PBEsol+D3(BJ) predicts that orthorhombic barium indium oxide has an average volume per atom of 16.7 Å³/atom. In the lab, it shows a volume of 16.97 Å³/atom (diffraction).
DFT (PBEsol) gives t-zirconium oxide (uniaxial [001] strain of +2%) an average volume per atom of 11.3 Å³/atom. In experiments on unstrained ZrO2 (P42/nmc), the volume is 11.16 Å³/atom (diffraction).